| crystal | symmetry | functional | remark | result | measured |
|---|---|---|---|---|---|
| SrLaCuIn | #216 | HSE12s | - | calculated band gap 0.00 eV | - |
| caesium selenide | #225 | PET-OMat-S (machine-learned potential) | - | mean atomic volume 51.5 Å³ per atom | - |
| beta-cristobalite silicon dioxide | #122 | rigid-ion Morse (force field) | doubtful | mean atomic volume 17.0 Å³ per atom | SiO2 (P3121): volume 12.62 Å³/atom (diffraction) |
| LaYMo2N6 | #6 | DFT (r2SCAN) | - | shortest Y–neighbor distance in the first coordination shell 2.337 Å; maximum first-shell bond length around yttrium 2.439 Å | - |